{"formula": "Y5Ga3", "sg": "P63/mcm, no. 193", "xc": "GGA-PBE", "total magnetic moment per atom [μ_B/atom]": 0.0}
{"formula": "BaBOF3", "sg": "Cc", "xc": "r²SCAN", "clamped-ion permittivity ε_∞ computed with the r2SCAN functional": 2.45}
{"formula": "beta-CrO(OH)", "sg": "Pmn21, no. 31", "xc": "GGA-PBE", "total magnetic moment per atom [μ_B/atom]": 0.0}
{"formula": "AgMgN", "sg": "Fddd, no. 70", "xc": "r²SCAN+rVV10", "volume [Å³ per atom]": 13}
{"formula": "NaMnO2", "sg": "P21/c, no. 14", "xc": "r²SCAN+U", "bulk modulus B_0 [GPa]": 74}
{"formula": "Mn3V2O8", "sg": "C2/m, no. 12", "xc": "r²SCAN", "largest atomic magnetic moment [μ_B]": 4.03, "saturation magnetisation μ_0M_s [T]": 1.27, "energy gain of the FM state over the most stable alternative spin configuration [meV per magnetic atom]": 11, "experiment": "Mn3V2O8 (Cmce): ordered moment = 3.9 μB (for Mn, 3.04 K, neutron powder diffraction)"}
{"formula": "Re3S2I2Br3", "sg": "I4, no. 79", "xc": "GGA-PBE", "volume [Å³ per atom]": 37}
{"formula": "Na2LiVO4", "sg": "Pc, no. 7", "xc": "r²SCAN", "volume [Å³ per atom]": 13}
{"formula": "Sc2ZrCl4", "sg": "C2/m", "xc": "HSE06", "theoretical minimum direct band gap [eV]": 0.64}
{"formula": "Na5Fe3O8", "sg": "C2/m, no. 12", "xc": "r²SCAN", "volume [Å³ per atom]": 11}
{"formula": "HfCo2Be", "sg": "Fm-3m, no. 225", "xc": "r²SCAN", "volume [Å³ per atom]": 12}
{"formula": "clinopyroxene NaTiSi2O6", "xc": "r²SCAN", "remark": "the magnetic order is undecided", "total magnetic moment per atom [μ_B/atom]": 0.1}